First-principles data

Within DFT-PBEsol, Hg₂SSe (P4̄m2) is found to have a mean atomic volume of 27.2 Å³ per atom.
Within DFT-r2SCAN, Mn₃AlC (Pm3̄m) (P = 5 GPa) (remark: doubtful) is found to have a mean atomic volume of 11.9 Å³ per atom.
Within DFT-PBEsol, Ba2ZrNbO6 (P4/mmm) is found to have a mean atomic volume of 14.2 Å³ per atom.
Ga₄NAs₃ (P3m1) was studied in PET-MAD-S 1.6 (machine-learned potential), where its mean atomic volume equals 19.8 Å³ per atom.
AlBNAs (P6̄m2) was studied in rev-vdW-DF2, where its mean atomic volume equals 15.9 Å³ per atom.
NiAuSn₈ (C222) (+4.5% uniaxial strain parallel to [001]) was studied in PET-OMAD-S (machine-learned potential), where its mean atomic volume equals 23.9 Å³ per atom.
KNaVF₆ (F4̄3m) was studied in PET-OMat-S (machine-learned potential), where its mean atomic volume equals 16.4 Å³ per atom.
2H-stannic sulfide (P3̄m1) (under biaxial strain of -0.8% in the (0001) plane) was studied in PET-OMat-S+D3(BJ) (machine-learned potential), where its mean atomic volume equals 22.4 Å³ per atom.
zincblende indium mononitride was studied in PET-OMAD-S (machine-learned potential), where its mean atomic volume equals 15.5 Å³ per atom. Experimentally, InN (P63mc) has a volume of 15.39 Å³/atom (diffraction).
Within PET-MAD-S 1.6 (machine-learned potential), InSc₃N₄ (P6̄m2) is found to have a mean atomic volume of 13.7 Å³ per atom.
Within DFT-PBE, Ag₄SbAs (P4mm) (-3% uniaxial strain parallel to [100]) is found to have a mean atomic volume of 20.3 Å³ per atom.
In₂GeSiO₇ (Cm) was studied in DFT-PBEsol, where its mean atomic volume equals 12.4 Å³ per atom.